| Crystal | Space group | System | measured | Theory | Remark | Atomic volume [Å³/atom] |
|---|---|---|---|---|---|---|
| AuSbBiBr | P3m1 | at 2 GPa | - | PET-MAD-S 1.6 (machine-learned potential) | - | 27.2 |
| ordered Ba0.5Ca0.5NbO3 | Amm2, #38 | - | - | SevenNet-l3i5 (machine-learned potential) | - | 13.9 |
| LaYAl2O6 | I-42m, #121 | -0.5% uniaxial strain along [001] | - | SevenNet-l3i5 (machine-learned potential) | - | 10.8 |
| Li6CoMnN4 | I222, #23 | +1.5% biaxial strain in the (001) plane | - | WC | doubtful | 9.1 |
| TiMoN | P3m1 | - | - | TPSS | - | 12.2 |
| TiSi | Cmmm | +3% biaxial strain in the (001) plane | - | LDA | - | 14.2 |
| cubic ZrO2 | Fm-3m | at 3 GPa | ZrO2 (Fm-3m) at ambient pressure: volume = 11.34 Å³/atom (diffraction) | PBEsol | - | 10.7 |
| tetragonal GeS2 | I-42d, #122 | - | volume = 22.88 Å³/atom (diffraction) | LDA | - | 21.7 |
| Sc3RuIr2P3 | Amm2, #38 | -1% biaxial strain in the (010) plane | - | PBEsol | - | 14.5 |
| wurtzite AlSb | P63mc, #186 | started as Cmc21 | AlSb (F-43m): volume = 28.86 Å³/atom (diffraction) | WC | - | 29.1 |
| LuFe6Ge3Si3 | P-6m2, #187 | +0.8% uniaxial strain along [0001] | - | SevenNet-l3i5 (machine-learned potential) | - | 13.2 |
| Li3VTe4 | Pm-3m, #221 | - | - | PBEsol | - | 25.6 |